DFT results

PrOsSi3 (space group I4mm) by DFT-PBE => volume per atom 18.2 A^3/atom
Cs2NaPdCl6 (space group P4/mmm) by r2SCAN+rVV10 => volume per atom 27.2 A^3/atom
alpha-lanthanum metaborate, NSP calculation by r2SCAN+rVV10 => volume per atom 10.4 A^3/atom [expt.: LaB3O6 (C2/c): volume 10.53 Å³/atom (diffraction)]
La7Sb3As6 (space group Fm-3m) by DFT-r2SCAN => volume per atom 30.9 A^3/atom